{"compound": "ordered In0.75Ga0.25Se0.75S0.25", "system": "2D sheet, strained -2.4% along both in-plane axes", "method": "HSE06@PBE", "remark": "doubtful", "IP [eV]": 6.4}
{"compound": "In2AlAs2Sb", "space_group": "Imm2, orthorhombic", "method": "DFT (PBEsol)", "longest Sb bond length in the first coordination shell [Å]": 2.776}
{"compound": "LaNiSi", "space_group": "I4_1md, tetragonal", "system": "(001) plane strained biaxially by -3%", "method": "PET-OMat-S (machine-learned potential)", "average volume per atom [Å³/atom]": 20}
{"compound": "ordered In0.5Ga0.5Te", "space_group": "P-6m2, hexagonal", "method": "PET-OMat-S+D3(BJ) (machine-learned potential)", "average volume per atom [Å³/atom]": 32}
{"compound": "Zn3H4O5", "space_group": "P-3m1, trigonal", "method": "rev-vdW-DF2", "heat of formation [eV per atom]": -1.2}
{"compound": "CSi3", "space_group": "P3m1, trigonal", "system": "under an applied pressure of 1.5 GPa", "method": "DFT-LDA", "average volume per atom [Å³/atom]": 15}
{"compound": "CaGa2Se4", "space_group": "I-4, tetragonal", "method": "PET-OMAD-S (machine-learned potential)", "average volume per atom [Å³/atom]": 25, "lab value": "CaGa2Se4 (Fddd): volume 25.00 Å³/atom (diffraction)"}
{"compound": "Ba2LaNbO6", "space_group": "Pmm2, orthorhombic", "method": "HSE06@PBE", "calculated VBM–CBM gap [eV]": 4.4}
{"compound": "Sr2CaHf3O9", "space_group": "P4/mmm, tetragonal", "method": "DFT (PBEsol)", "average volume per atom [Å³/atom]": 14}
{"compound": "AgCu2Sb2", "space_group": "P-3m1, trigonal", "system": "under an applied pressure of 2 GPa", "method": "DFT (PBE)", "near-Fermi-level density of states (DOS, window half-width ≈ 0.2 eV) [states/eV per atom]": 0.360}
{"compound": "KCrAs2S7", "space_group": "C2, monoclinic", "method": "DFT (PBE)", "remark": "doubtful: it includes the strain energy of another functional's geometry", "heat of formation [eV per atom]": -0.4}
{"compound": "BiSbCl6", "system": "2D sheet", "method": "r2SCAN meta-GGA", "remark": "doubtful: it includes the strain energy of another functional's geometry", "heat of formation [eV per atom]": -1.0}
{"compound": "cubic Co3O4", "system": "under an applied pressure of 8 GPa", "method": "rev-vdW-DF2", "calculated VBM–CBM gap [eV]": 0.2}
{"compound": "ZnGe2SnO5", "space_group": "P3m1, trigonal", "method": "rVV10", "lattice parameter along the a axis [Å]": 3.243, "crystallographic density D_x [g/cc]": 5.010, "mean nearest-neighbor separation [Å]": 2.053}
{"compound": "K2AgBr3", "space_group": "P-3m1, trigonal", "system": "with the lattice vectors of K2AgCl3", "method": "PBE0", "calculated smallest valence-to-conduction band gap at the same k-point [eV]": 4.441}
{"compound": "Cd2SeTe", "space_group": "P-3m1", "method": "DFT (PBE)", "near-Fermi-level density of states (DOS, window half-width ≈ 0.4 eV) [states/eV per atom]": 0.248}